Formula, Space group, System, lab value, Theory, Remark, Result
Zn7S4Se3, "R3m, No. 160", -, -, PBEsol, -, formation energy -0.74 eV/atom
Li3NbO4, "Pnma, No. 62", -, -, PBEsol, doubtful, hole mass (harmonic mean over directions) 4.214 m_e
GeBiSbTe4, "C2/m, No. 12", "+2% biaxial strain in the (001) plane, other dimensions held", -, PBE, -, "energy relative to the unstrained cell 6.929 meV/atom; mean in-plane stress, positive in tension 1.649 GPa"
WReSSe3, P3m1, -, -, PBE, -, density of states within about 0.2 eV of the Fermi level 0.542 states/eV per atom; spin polarisation near the Fermi level 20.45 %; largest spin moment on one atom 0.405 μB
cubic Ag2O, -, -, volume = 17.98 Å³/atom (diffraction), PBE+SOC, -, volume 18.7 Å³/atom
HfVO4, "I4_1md, No. 109", -, -, SevenNet-l3i5 (machine-learned potential), -, bulk modulus 182 GPa
Ti4CN3, "Pm-3m, No. 221", at 7.5 GPa, -, PBEsol, -, Poisson's ratio (Hill average) 0.216; longitudinal speed of sound in a polycrystal 10.65 km/s; transverse speed of sound in a polycrystal 6.412 km/s; elastic Debye temperature 1008 K
Ti4NiP, "P4/mcc, No. 124", -, -, revPBE, -, density of states within about 0.4 eV of the Fermi level 1.019 states/eV per atom
KLaCrO4, Cmmm, spins ferromagnetic, -, PBE, -, magnetic moment 0.29 μB/atom
Pd3Au2CuSn2, "Pmm2, No. 25", -, -, PBEsol, -, volume 16.3 Å³/atom
InGaN2, Cm, -1% uniaxial strain along [001], -, PBEsol, -, "energy relative to the unstrained cell 0.782 meV/atom; uniaxial stress, positive in tension -1.787 GPa"
LiCdF3, "Pm-3m, No. 221", -, -, LDA, -, hole mass (harmonic mean over directions) 2.056 m_e; shear modulus (Hill average) 53.29 GPa; Young's modulus (Hill average) 139.4 GPa; elastic constant C11 221.6 GPa; elastic constant C12 70.86 GPa
IrCoNiSi6, "I4mm, No. 107", -3% biaxial strain in the (001) plane, -, AM05, -, density of states within about 0.2 eV of the Fermi level 0.267 states/eV per atom
body-centered cubic Nb, -, -, bulk modulus = 171 GPa (bcc), PBE, -, bulk modulus 170 GPa
simple cubic Ge, -, -, "Ge (Fd-3m): volume = 22.64 Å³/atom (298 K, diffraction)", PBE, -, volume 20.1 Å³/atom
RuCo4Si10, "R-3m, No. 166", +1.5% uniaxial strain along [0001], -, PET-OMat-S (machine-learned potential), -, "energy relative to the unstrained cell 1.409 meV/atom; uniaxial stress, positive in tension 2.182 GPa"
ZnTeO4, -, "nanosheet, on the lattice of ZnWO4", -, PBE, -, ionization potential 7.89 eV
ordered Ba0.5Sr0.5TiO3, "Amm2, No. 38", -, "Ba0.5Sr0.5TiO3 (alloy, Pm-3m): optical gap = 3.96 eV (film)", HSE06, -, theoretical band gap 3.26 eV
ordered Ta0.5Nb0.5C, "P4/mmm, No. 123", -, -, PBEsol, -, volume 11.0 Å³/atom
Cd2SSe, P3m1, -, -, Stillinger-Weber (force field), without LO-TO splitting, highest zone-center phonon 369 cm-1
Cu3Mn, Pmmm, -, -, RPBE, not the ground state, density of states within about 0.2 eV of the Fermi level 0.544 states/eV per atom; mean Fermi velocity 4.792 10⁵ m/s; spin polarisation near the Fermi level -48.09 %; largest spin moment on one atom 3.413 μB
SrSc2SnO6, "R32, No. 155", -, -, LDA, doubtful, hole mass (harmonic mean over directions) 0.762 m_e
LiAlTe2, "Amm2, No. 38", -, -, PBE+D3, -, mean Fermi velocity 6.132 10⁵ m/s
KAuRe2O8, "I-4, No. 82", -, -, PBEsol, without LO-TO splitting, highest zone-center phonon 962 cm-1
h-ScN, P63/mmc, -, ScN (Fm-3m): band gap = 0.9 eV, GW (G0W0@PBE), -, theoretical band gap 1.46 eV
LiBeAs, P4/nmm, "+2.25% biaxial strain in the (110) plane, other dimensions held", -, PBE, -, "energy relative to the unstrained cell 4.718 meV/atom; mean in-plane stress, positive in tension 2.264 GPa"
HfNb4C5, "R-3m, No. 166", "+2.4% biaxial strain in the (0001) plane, other dimensions held", -, vdW-DF-C09, doubtful, density of states within about 0.2 eV of the Fermi level 0.249 states/eV per atom
Sc4Te, "P-42_1c, No. 114", -, -, PBEsol, -, density 4.279 g/cm³; mean distance to the nearest neighbour 2.864 Å; lattice constant a 5.958 Å; lattice constant c 6.721 Å; mean distance from the Sc site to its 7 nearest neighbours 3.119 Å
ordered Mg0.5Cd0.5SnO3, "R3, No. 146", at 5 GPa, -, SevenNet-l3i5 (machine-learned potential), -, volume 12.2 Å³/atom
Ge5Si7, P3m1, -, -, PBE, -, theoretical smallest direct gap 0.716 eV
wurtzite InN, -, -0.75% uniaxial strain along [1-100], unstrained InN (P63mc): volume = 15.39 Å³/atom (diffraction), PBEsol, -, volume 15.4 Å³/atom
WMoSi4, C2/m, "+2% biaxial strain in the (001) plane, other dimensions held", -, PW91, -, density of states within about 0.2 eV of the Fermi level 0.099 states/eV per atom